DFT results

When GeLa$_{3}$N in Pm$\bar{3}$m is calculated with PET-OMat-S (machine-learned potential), the polycrystalline P-wave velocity is 4.366 km s⁻¹, the isotropic aggregate V$_{S}$ is 2.486 km s⁻¹ and the Debye temperature from elastic wave velocities is 279.8 K.
When AgHSeZn in R$\bar{3}$m is calculated with hybrid DFT (HSE06), the formation energy is -0.14 eV per atom.
When Mn$_{2}$PtTi in P4/mmm (AFM ↑↑↓↓) is calculated with DFT-PBEsol, the average nearest-neighbor distance ⟨d$_{NN}$⟩ is 2.649 Å.
We ran MACE-MPA-0+D3(BJ) (machine-learned potential) on In$_{2}$O$_{11}$Si$_{3}$Sn in P1 and found that its average volume per atom is 13.9 A^3/atom.
We ran MACE-MPA-0 (machine-learned potential) on Pd$_{2}$RuSc$_{4}$Zn in R$\bar{3}$m and found that its isotropic shear modulus μ (Hill approximation) is 39.41 GPa, its VRH-averaged elastic modulus E is 104.0 GPa, its elastic tensor component C$_{11}$ is 148.8 GPa, its elastic tensor component C$_{12}$ is 76.53 GPa, its elastic tensor component C$_{13}$ is 62.30 GPa and its elastic tensor component C$_{33}$ is 162.8 GPa.
We ran DFT-PBEsol on CdPb$_{6}$S$_{8}$Sn in P2/m and found that its formation energy is -0.53 eV per atom.
We ran hybrid DFT (HSE06) on NiOsPtRh in Pmmm and found that its computed energy gap is 0.00 eV.
We ran rev-vdW-DF2 on Br$_{3}$ClV in Pmn2$_{1}$ (1 GPa) and found that its density of electronic states g(E) within roughly 0.2 eV on either side of the Fermi level is 0.907 states/eV per atom, its spin polarisation near the Fermi level is 100 % and its maximum local spin moment is 1.005 μB.
When NbPt$_{2}$Se$_{8}$Sn in P2/m is calculated with hybrid DFT (HSE06), the density of electronic states g(E) within roughly 0.4 eV on either side of the Fermi level is 0.212 states/eV per atom.
When YbSrTi2O6 in I-42m (at 4 GPa) is calculated with DFT-PBEsol, the lattice parameter a is 5.320 Å, the unit-cell edge length c is 7.758 Å, the D$_{calc}$ is 6.844 g/cc, the average nearest-neighbor distance ⟨d$_{NN}$⟩ is 2.032 Å and the average nearest-neighbor distance at the 12-coordinate Yb site is 2.694 Å.
When Cu$_{2}$Sn$_{2}$Y in P4/nmm (-2% (001) biaxial strain) is calculated with r2SCAN+D3(BJ)-ATM, the density of electronic states g(E) within roughly 0.2 eV on either side of the Fermi level is 0.316 states/eV per atom and the average in-plane normal stress (+ tensile, − compressive) is -2.131 GPa.
When AgCu$_{3}$ in I4/mmm (fixed Cu$_{3}$In cell) is calculated with HISS, the computed energy gap is 0.00 eV.
We ran HSE06+D3(BJ) on ScAgP2Se6 in P-31c and found that its computed E$_{g}$ (direct) is 2.491 eV.
When beryllium oxide (BeO) in P4$_{2}$/mnm (+1% (100) biaxial strain) is calculated with SCAN, the average volume per atom is 7.2 A^3/atom. When unstrained BeO (P42/mnm) is measured, the volume is 6.97 Å³/atom (diffraction).
We ran SCAN on BCuN$_{4}$Si$_{4}$ in P$\bar{4}$3m and found that its computed E$_{g}$ (direct) is 0.692 eV.
We ran Tersoff (force field) on Ge$_{2}$Si$_{3}$ in Imma (+1% (010) biaxial strain) and found that its elastic strain energy is 2.473 meV per atom and its average in-plane normal stress (+ tensile, − compressive) is 1.858 GPa.